Within rev-vdW-DF2, a sheet of CuSnO2 (P4mm) (1 layer) is found to have an electronic DOS in a window of about ±0.2 eV centered on the Fermi energy of 0.236 states/eV per atom. A (112̄0)-oriented surface of hexagonal MoZrN₂ (P6̄m2) (slab thickness = 8.9 Å) was studied in GGA-PBEsol, where its work function φ equals 3.77 eV. A substitutional Cd impurity at the Ga site (CdGa) in hexagonal GaInO₃ (P6₃/mmc) (1 out of 6) was studied in r²SCAN, where its net spin magnetisation per cell equals 1 Bohr magnetons and its largest single-site spin moment (m_max) equals 0.209 Bohr magnetons. Within r²SCAN, a (110)-oriented surface of Heusler InAg₂Li (slab thickness = 9.4 Å) (remark: doubtful: it includes the strain energy of another functional's geometry) is found to have a surface energy γ of 0.75 J/m^2. A neutral Se vacancy (VSe) in a sheet of gallium selenide (36 atoms/cell) was studied in GGA-PBEsol, where its thickness between the outermost atoms equals 5.088 angstrom, its mean outward NN displacement Δr around the defect equals -0.291 angstrom and its greatest distance moved by any host atom equals 0.349 angstrom. Within r²SCAN, Mg substituting for Ag in AgCuIn4 (I422) (12.5% Mg) (remark: doubtful: differences from other cells or methods may come from unequal k-meshes, smearings or other settings) is found to have a lattice constant a of 6.834 angstrom and a unit-cell parameter c of 5.410 angstrom. Within GGA-PBE, orthorhombic InSc₅N₆ (Cmmm) is found to have an average volume per atom of 11.8 Å^3/atom. Within r²SCAN, monoclinic GaAlIn₃Y₃N₈ (Cm) is found to have an average volume per atom of 12.6 Å^3/atom. tetragonal CdHgSTe (P4̄m2) was studied in r²SCAN, where its calculated energy gap between occupied and unoccupied states equals 0.151 eV. Within GGA-PBEsol, Sn3PbS4 (Pm-3m) is found to have a Voigt–Reuss–Hill shear modulus of 32.24 GPa, a polycrystalline Young's modulus (Hill) of 82.49 GPa, a single-crystal elastic constant C11 of 152.2 GPa, a single-crystal elastic constant C12 of 17.33 GPa, a single-crystal elastic constant C44 of 18.69 GPa and a Poisson's ratio νH in the Hill approximation of 0.279. Within GGA-PBE, In substituting for Sn in Pb2TiSnO6 (P4mm) (1 in 4) is found to have a calculated largest energy gap near the Fermi level of 1.538 eV and a calculated energy gap between occupied and unoccupied states of 0.000 eV. monoclinic lithium niobate (C2/c) was studied in r²SCAN, where its formation energy from the elements equals -2.74 eV per atom. Measurements on LiNbO3 (rhombohedral, R3c) find a formation enthalpy of -1342 kJ/mol (powder, 298 K, oxide melt solution calorimetry with thermochemical cycle). triclinic SnGeSi₄ (P1̄) was studied in HSE, where its calculated band-gap energy equals 0.98 eV. tetragonal AlCoAg (I4mm) was studied in GGA-PBEsol, where its average volume per atom equals 13.4 Å^3/atom. A neutral Al vacancy (VAl) (site 2 of 5) in rhombohedral ordered AlP₀.₈As₀.₂ (R3m) (70 atoms/cell) was studied in r²SCAN+rVV10 (remark: doubtful: the moment doesn't fit the electron count, so bands are partly filled on this k-mesh), where its net spin magnetisation per cell equals 1.222 Bohr magnetons and its largest single-site spin moment (m_max) equals 0.342 Bohr magnetons. Within r²SCAN, a (001)-oriented surface of K2NiF4-type CrSr₂O₄ (slab thickness = 12.7 Å) is found to have a work function φ of 3.16 eV.